[PET-MAD-S 1.6 (machine-learned potential)] RbPbI2Br in Pmmm, at 2 GPa: mean atomic volume = 40 Å3/atom
[DFT (PBE)] VMnP2S6 in C2 (remark: doubtful): harmonic average of the effective mass of holes over crystal directions = 2.690 mₑ
[DFT (PBE)] ordered GeSe₀.₅Te₀.₅ in R-3m: unit-cell parameter a = 4.131 Å, lattice parameter c = 20.18 Å, mass density = 5.877 g/cm³, average nearest-neighbour interatomic distance = 2.888 Å
[DFT-LDA] thallium in P6₃/mmc: ρλ along the c-axis = 8.514 10⁻¹⁶ Ω m²
[DFT (PBE)] cubic lead fluoride, (001) in-plane biaxial strain of +2.4%: mean atomic volume = 18 Å3/atom [experiment: unstrained PbF2 (Fm-3m): volume 18.02 Å³/atom (diffraction)]
[DFT (PBEsol)] Ti₂N₂O in Cmc2₁, +1.5% biaxial strain parallel to (010), zero out-of-plane strain (remark: doubtful): harmonic average of the effective mass of holes over crystal directions = 1.736 mₑ
[hybrid DFT (HSE06)] MgTiTa₂O₈ in P2: calculated lowest direct bandgap = 4.484 eV
[DFT (PBE)] CdZn₃STe₃ in Pm: harmonic average of the effective mass of holes over crystal directions = 0.220 mₑ
[DFT (PBE)] LaYAl2O6 in P4/mmm: heat of formation = -3.3 eV/atom
[DFT-LDA] ordered Sc₀.₇₅Al₀.₂₅N in C2/m, -2.4% biaxial strain parallel to (001), zero out-of-plane strain: strain energy = 22.65 meV per atom, half-trace of the in-plane stress tensor (compression negative) = -15.70 GPa
[DFT (PBEsol)] ordered Ge₁.₅Si₁.₅N₄ in Pm, under uniaxial strain of +0.75% in the [100] direction (remark: doubtful): harmonic average of the effective mass of holes over crystal directions = 1.317 mₑ
[PET-OMAD-S (machine-learned potential)] wurtzite indium antimonide, +2% biaxial strain parallel to (0001), zero out-of-plane strain (remark: without LO-TO splitting): ω_max(Γ) = 163 1/cm [experiment: unstrained InSb (zincblende, F-43m): highest zone-centre phonon 179.6 cm⁻¹ (300 K, polarized micro-Raman)]
[WC] MnFe₂Co₂Ni₇ in Pmmm: net spin moment = 1.3 μ_B/atom
[PET-OMat-S (machine-learned potential)] TaRuCoIn in P4mm: min. optical phonon freq. at Γ (imag. as negative) = 104.8 1/cm
[PET-OMAD-S+D3(BJ) (machine-learned potential)] As2S3 in C2/m: mean atomic volume = 19 Å3/atom [experiment: As2S3 (P21/c): volume 23.38 Å³/atom (diffraction)]
[DFT (PBE)] wurtzite ZnTe in P63mc, +1% biaxial strain in the (0001) plane, other dimensions held (remark: doubtful): relative permittivity ε_r (electronic contribution, averaged over directions) = 8.861 [experiment: unstrained ZnTe (F-43m): electronic permittivity 7.4]
[DFT (PBEsol)] rhodium: C44 = 213.4 GPa, isotropic Poisson ratio (VRH) = 0.253, v_L (polycrystal) = 6.492 km/s, v_t (polycrystal) = 3.733 km/s, Debye temperature from elastic constants = 517.9 K [experiment: C44 184 GPa (fcc, 300 K), Poisson's ratio 0.26 (fcc), longitudinal speed of sound 6190 m/s (fcc, 293 K), transverse speed of sound 3470 m/s, or 3.47 km/s, Debye temperature 480 K (fcc)]
[DFT-LDA] ordered Ga₀.₅Al₀.₅N in Cm: calculated band-gap energy = 3.0 eV
[DFT (PBE)] thallium iodide in Fm-3m: mass density = 6.117 g/cm³, average nearest-neighbour interatomic distance = 3.556 Å, unit-cell parameter a = 7.112 Å, mean distance d_avg of the 6 nearest atoms from the I site = 3.556 Å [experiment: TlI (phase not stated): density 7.1 g/cm³ (one of two forms listed, form not named)]
[SCAN] SiSH2 in P4/mmm: heat of formation = 0.2 eV/atom
[DFT (PBEsol)] chromium phosphide in P6₃/mmc (remark: doubtful): Fermi-surface average of v_F = 3.528 10⁵ m/s
[DFT (PBEsol)] antiperovskite Sc₃SnC: unit-cell parameter a = 4.484 Å, mass density = 4.891 g/cm³, average nearest-neighbour interatomic distance = 2.428 Å [experiment: a = 4.516 Å (cubic antiperovskite)]
[PBEsol+D3] Mg₂CdZnO₄ in Pm (remark: doubtful: it includes the strain energy of another functional's geometry): heat of formation = -2.0 eV/atom
[DFT-LDA] rock-salt VH in Fm-3m: electronic density of states near the Fermi level (within about 0.2 eV) = 0.784 states/eV per atom, Fermi-surface average of v_F = 3.138 10⁵ m/s